Calculated properties

GW (G₀W₀@PBE) run on wurtzite indium phosphide in P63mc finished: calculated smallest direct gap = 1.150 eV; vs experimental value: InP (P63mc): band gap = 1.42 eV (nanostructure, 300 K, photoluminescence)
GLLB-SC run on MgZnSi2N4 in P21, -4.5% uniaxial strain along [001] finished: calculated smallest direct gap = 5.814 eV
DFT (LDA) run on Li2TaNbO6 in R-3, -2.4% axial strain in the [0001] direction finished: calculated smallest direct gap = 2.861 eV
PBE0 run on tetragonal lead titanate, +1.6% axial strain in the [001] direction finished: calculated smallest direct gap = 4.584 eV